Simulation summary

Task: estimate the r2SCAN meta-GGA result for the (100) surface of HfTiMo2Si4 in C2/m (18.8 Å film).
Answer: WF 3.90 eV

Task: estimate the DFT (PBEsol) result for the (010) surface of TaNbAl6 in C2/m (5.7 Å film).
Answer: WF 4.47 eV

Q: What does DFT (PBE) give for the (11-20) face of NbGaC2 in P-3m1, no. 164 (7.0 Å slab)?
A: The WF is 4.30 eV.

Q: What does DFT (PBEsol) give for a (0001) slab of Au2InGa2 (about 13 Å thick, orientation given in the ordered crystal's axes, with germanium in place of the outermost gallium)?
A: The WF is 4.35 eV.

Experiment gives FeTe (P4/nmm) a work function of 4.43 eV (film, 10 layers, (001) face, UPS).
Task: estimate the DFT (PBE) result for the (10-10) face of NiAs-type iron telluride (10.7 Å slab).
Answer: WF 4.59 eV

Task: estimate the DFT (PBEsol) result for the (010) surface of HfZrSi2 in Pmc21 (10.5 Å film).
Answer: WF 3.92 eV

Q: What does DFT (PBEsol) give for the (010) face of Nb3V2N5 in Amm2, no. 38 (7.1 Å slab)?
A: The WF is 4.07 eV.

Task: estimate the DFT-LDA result for a 2D form of HfSeTe in P3m1, no. 156 (3-layer stack) (remark: doubtful).
Answer: WF 5.13 eV

Q: What does DFT (PBE) give for the (001) face of W2MoSi6 in C222, no. 21 (19.8 Å slab)?
A: The WF is 4.25 eV.

Q: What does DFT (PBEsol) give for the (11-20) face of PdZnAl4 in R-3m, no. 166 (6.2 Å slab)?
A: The WF is 4.51 eV.

Experiment gives Cr3B4 (Immm) a work function of 3.14 eV (298 K).
Q: What does DFT (PBE) give for the (100) face of Cr3B4 in Immm, no. 71 (7.3 Å slab) (remark: doubtful)?
A: The WF is 4.70 eV.

Task: estimate the DFT-LDA result for the (001) surface of rock-salt ScN in Fm-3m (13.4 Å film).
Answer: WF 3.86 eV

Task: estimate the HSEsol result for a sheet of ZrWS4 (remark: doubtful: this k-mesh is coarse for a metal).
Answer: WF 5.37 eV

Q: What does rev-vdW-DF2 give for the (100) face of PdSn in Pnma, no. 62 (12.3 Å slab)?
A: The WF is 4.43 eV.

Q: What does DFT (PBEsol) give for the (100) face of Ni4As3Bi in Imm2, no. 44 (7.3 Å slab)?
A: The WF is 4.78 eV.

Q: What does DFT (PBE) give for an As dopant on a S site (As_S) (6-fold site) in a sheet of GeBi2S2Te2 (1-in-8 replacement) (remark: doubtful)?
A: The WF is 5.50 eV.

Q: What does DFT-LDA give for a sheet of Ta3NbS8?
A: The WF is 6.25 eV.

Task: estimate the DFT (PBEsol) result for the (100) face of epsilon-Ag3Sn in Pmmn, no. 59 (4.8 Å slab).
Answer: WF 4.43 eV

Task: estimate the DFT (PBE) result for the (110) face of Co2PtAl in Pmmm, no. 47 (6.4 Å slab).
Answer: WF 4.70 eV

In experiments on CrSi2 (P6222), the work function is 3.7 eV.
Task: estimate the DFT (PBE) result for the (110) face of chromium disilicide in I4/mmm, no. 139 (10.8 Å slab) (remark: doubtful).
Answer: WF 4.22 eV

Task: estimate the DFT (PBEsol) result for a 2D form of HfTaSe4 (with -3% equibiaxial strain applied in the sheet plane).
Answer: WF 4.85 eV

Q: What does DFT (PBEsol) give for the (11-20) face of LiPd in P-6m2, no. 187 (6.9 Å slab)?
A: The WF is 3.49 eV.

Task: estimate the DFT (PBEsol) result for the (100) surface of LiAg3 in I4/mmm (4.0 Å film).
Answer: WF 4.09 eV

Task: estimate the AM05 result for a (110) slab of GeNiSi (ca. 8 Å thick).
Answer: WF 4.64 eV

Q: What does DFT (PBEsol) give for the (010) face of FeNiB2 in Amm2, no. 38 (4.3 Å slab)?
A: The WF is 4.86 eV.

Q: What does DFT (PBE) give for the (10-10) face of NiAs-type RhBi (3.6 Å slab)?
A: The WF is 4.52 eV.

Experiment gives TiSi2 (Fddd) a work function of 4 eV.
Task: estimate the DFT (PBEsol) result for the (001) face of C49 titanium disilicide in Cmcm, no. 63 (7.2 Å slab).
Answer: WF 4.50 eV

Task: estimate the DFT (PBE) result for the (100) face of BaCuRuAs2 in I-4m2, no. 119 (8.3 Å slab).
Answer: WF 3.53 eV

Q: What does r2SCAN meta-GGA give for the (010) surface of Cu2Al3 in C2/m (8.7 Å film)?
A: The WF is 4.21 eV.

Task: estimate the DFT (PBEsol) result for the (110) face of CsCl-type LiAg in Pm-3m, no. 221 (13.2 Å slab).
Answer: WF 3.50 eV

Task: estimate the DFT (PBEsol) result for the (110) face of TaNiSi in F-43m, no. 216 (6.0 Å slab).
Answer: WF 4.76 eV

When C (graphene monolayer, P63/mmc) is measured, the work function is 4.4 eV (monolayer, UPS).
Task: estimate the rSCAN result for a sheet of graphite (C) in P63/mmc (2 layers) (remark: doubtful).
Answer: WF 4.42 eV